Computed values

[DFT-PBEsol] KInO2 (P63/mmc), +2% biaxial strain in the (11-20) plane, other dimensions held: εs = 12
[DFT-HSE06] L12 PdPt3: wavenumber of the lowest-lying optical phonon at the Brillouin zone centre (negative if imaginary) = 127.8 cm^-1
[RPA@r2SCAN] Cr4IrRh3 (I4/mmm): ΔEf = -0.1 eV atom⁻¹
[PET-OMat-S (machine-learned potential)] triclinic ordered AgIn0.5Al0.5Se0.5S1.5 (P1): ΔEf = -0.6 eV atom⁻¹
[DFT (LDA)] monoclinic HgZn2SbI3 (Pm) (remark: doubtful: the gap is so narrow that the bands may be inverted): hole effective mass mh* harmonically averaged over directions = 0.111 m₀
[DFT (LDA)] tetragonal Al2ZnCuAu2Ti2 (P-4m2) (remark: doubtful: it includes the strain energy of another functional's geometry): ΔEf = -0.4 eV atom⁻¹
[DFT-r2SCAN] monoclinic ThCs2Rb2O4 (C2/m): mean distance d_avg of the 4 nearest atoms from the Cs site = 2.994 Å
[DFT-HSE06] monoclinic MoTiRu2Si4 (Pm) (remark: doubtful: it includes the strain energy of another functional's geometry): ΔEf = -0.5 eV atom⁻¹
[DFT-PBEsol] Ba4Te3S (Pm-3m): ΔEf = -1.8 eV atom⁻¹
[DFT-PBEsol] MoPdZn2 (P4/mmm): average volume per atom = 14 Å3/atom
[PBEsol+D3] AgHg2GaTe4 (I-42m): calculated bandgap energy = 0.0 eV
[PET-MAD-S 1.6 (machine-learned potential)] KMgBi (P4/nmm), at 4 GPa: wavenumber of the lowest-lying optical phonon at the Brillouin zone centre (negative if imaginary) = 62.49 cm^-1, average κL at room temperature = 6.528 W/(m K), κph(300 K) perpendicular to the c axis = 8.140 W/(m K), c-axis phonon thermal conductivity κph at room temperature = 3.304 W/(m K), Tr(κL)/3 at room temperature with zero isotopic mass variance = 6.654 W/(m K) [observed: KMgBi (P4/nmm) at ambient pressure: thermal conductivity 3.4 W/(m K) (single crystal, in the basal plane, 300 K, steady-state heater and sink), thermal conductivity 0.929 W/(m K) (single crystal, along c, 300 K, steady-state heater and sink)]